{"compound": "NaLi₄Mg₄Zn₆Al₅Te₂₀", "space_group": "#82", "method": "r²SCAN", "E_form [eV atom⁻¹]": -0.79}
{"compound": "MoSb₂O₈", "space_group": "#13", "method": "r²SCAN", "E_form [eV atom⁻¹]": -1.60}
{"compound": "Lu7Ag4Cu3S14", "space_group": "P3", "method": "r²SCAN", "E_form [eV atom⁻¹]": -1.51}
{"compound": "Sc4Ir3Hg2", "space_group": "I4/mmm", "method": "r²SCAN", "E_form [eV atom⁻¹]": -0.87}
{"compound": "TiMnAl₂", "space_group": "#123", "method": "r²SCAN", "E_form [eV atom⁻¹]": -0.37}
{"compound": "MoReB₄", "space_group": "#187", "method": "r²SCAN", "E_form [eV atom⁻¹]": -0.40}
{"compound": "CsYIr₄Ge₂Si₂", "space_group": "#123", "method": "r²SCAN", "E_form [eV atom⁻¹]": -0.78}
{"compound": "Ti₂CuO", "space_group": "#129", "method": "r²SCAN", "E_form [eV atom⁻¹]": -1.45}
{"compound": "Ag₈Ru₈O₂₇", "space_group": "#6", "method": "r²SCAN", "E_form [eV atom⁻¹]": -0.73}
{"compound": "Mg9CdZn10O20", "space_group": "Pm", "method": "r2SCAN+rVV10", "E_form [eV atom⁻¹]": -2.21}
{"compound": "Rh5Ge2Bi", "space_group": "Pbam", "method": "r2SCAN+rVV10", "E_form [eV atom⁻¹]": -0.25}
{"compound": "c-Zr₃N₄", "method": "HSE", "E_form [eV atom⁻¹]": -1.63}
{"compound": "MgNiHfTi₃O₁₀", "space_group": "#10", "method": "HSE", "E_form [eV atom⁻¹]": -3.00}
{"compound": "ScMoO4", "space_group": "Pbcn", "method": "r2SCAN+U", "E_form [eV atom⁻¹]": -2.79}
{"compound": "GaAlCr₂O₆", "space_group": "#146", "method": "HSE", "E_form [eV atom⁻¹]": -2.43}
{"compound": "RbLa₂InO₅", "space_group": "#62", "method": "r²SCAN", "E_form [eV atom⁻¹]": -2.80}
{"compound": "Ga₄Se₃S", "space_group": "#156", "method": "HSE", "E_form [eV atom⁻¹]": -0.70}
{"compound": "LaCu₃₁O₄₈", "space_group": "#146", "method": "r2SCAN+U", "E_form [eV atom⁻¹]": -0.56}
{"compound": "ZnSc₄Ga₂SnS₁₂", "space_group": "#4", "method": "r²SCAN", "E_form [eV atom⁻¹]": -1.44}
{"compound": "BaPdZn", "space_group": "#194", "method": "GGA-PBEsol", "E_form [eV atom⁻¹]": -0.48}
{"compound": "RhSbSe", "space_group": "P213", "method": "r²SCAN", "E_form [eV atom⁻¹]": -0.63}
{"compound": "LiAl5Sb4Te2", "space_group": "C2", "method": "r2SCAN+rVV10", "E_form [eV atom⁻¹]": -0.37}
{"compound": "Ga₂S₃", "space_group": "#115", "method": "HSEsol", "E_form [eV atom⁻¹]": -0.78, "lab value": "Ga2S3 (Cc): formation enthalpy = -1.07 eV/atom (298 K, thermochemical tables)"}
{"compound": "rock-salt LuN", "method": "r²SCAN", "E_form [eV atom⁻¹]": -2.07, "lab value": "formation enthalpy = -339 kJ/mol, or -1.76 eV/atom (rock salt)"}
{"compound": "K₂Ir₃Ge₂As", "space_group": "#63", "method": "r²SCAN", "E_form [eV atom⁻¹]": -0.41}
{"compound": "BeScAlO₄", "space_group": "#62", "method": "r²SCAN", "E_form [eV atom⁻¹]": -3.29}
{"compound": "MgMnTa₄O₁₂", "space_group": "#65", "method": "HSE", "E_form [eV atom⁻¹]": -2.87}
{"compound": "Ac3BiS3", "space_group": "R3c", "method": "r2SCAN+rVV10", "E_form [eV atom⁻¹]": -2.13}
{"compound": "CeSmN₂", "space_group": "#166", "method": "GGA-PBEsol", "E_form [eV atom⁻¹]": -1.58}
{"compound": "Ho₅Tm₃Ir₂Al₂", "space_group": "#216", "method": "r²SCAN", "E_form [eV atom⁻¹]": -0.64}
{"compound": "In₇Ga₆SbP₁₄", "space_group": "#146", "method": "r2SCANh", "E_form [eV atom⁻¹]": -0.35}
{"compound": "ThCd3P2Se2", "space_group": "R3m", "method": "r2SCAN+rVV10", "E_form [eV atom⁻¹]": -0.80}